{"compound": "tetragonal PbSnO3", "space_group": "P4mm, No. 99", "method": "GW (G₀W₀@PBE)", "calculated band gap [eV]": 2.57, "expt.": "PbSnO3 (Fd-3m): band gap 2.8 eV (powder, UV-vis diffuse reflectance)"}